Simulation summary

Rb2NaIrBr6 in P-3m1
functional: r2SCAN meta-GGA
atomic volume: 33.5 Å³ per atom

CsSrBi in P-62m
functional: r²SCAN+rVV10
atomic volume: 45.5 Å³ per atom

LaBiO2Cl2 in Pmma
functional: r²SCANh
atomic volume: 19.3 Å³ per atom

Na2FePtO4(OH) in C2/m
functional: r²SCAN+U
atomic volume: 10.8 Å³ per atom

CeZr2GeO8 in I-42m
functional: r2SCAN meta-GGA
atomic volume: 11.8 Å³ per atom

RbSnBr3 (rubidium tin tribromide) in R3c
functional: r²SCAN+rVV10
atomic volume: 36.8 Å³ per atom

LiNbNi2As2 in I-42d, treated as non-magnetic
functional: r2SCAN meta-GGA
atomic volume: 14.9 Å³ per atom

tetragonal double perovskite barium holmium tantalate
functional: r2SCAN meta-GGA
atomic volume: 15.0 Å³ per atom

UPtAl in P-62m
functional: r2SCAN meta-GGA
atomic volume: 19.9 Å³ per atom

ferruccite (sodium borofluoride) in Cmcm
functional: r2SCAN meta-GGA
atomic volume: 11.6 Å³ per atom
experimental value: volume = 12.11 Å³/atom (diffraction)

YbOCl (ytterbium oxide chloride) in R-3m
functional: r²SCAN+rVV10
atomic volume: 18.2 Å³ per atom

Zr3B4S in P-6m2
functional: DFT (PBE)
atomic volume: 12.0 Å³ per atom

NaMn2AsS in P3m1
functional: r2SCAN meta-GGA
atomic volume: 20.7 Å³ per atom

Cu4B12S7 in I212121
functional: r²SCANh
atomic volume: 12.8 Å³ per atom

KMnF3 (potassium trifluoromanganate) in I4/mcm
functional: r²SCAN+U
atomic volume: 14.7 Å³ per atom
experimental value: KMnF3 (Pm-3m): volume = 14.70 Å³/atom (298 K, diffraction)

LaS2 in Pnma
functional: r2SCAN meta-GGA
atomic volume: 23.3 Å³ per atom
experimental value: volume = 22.93 Å³/atom (diffraction)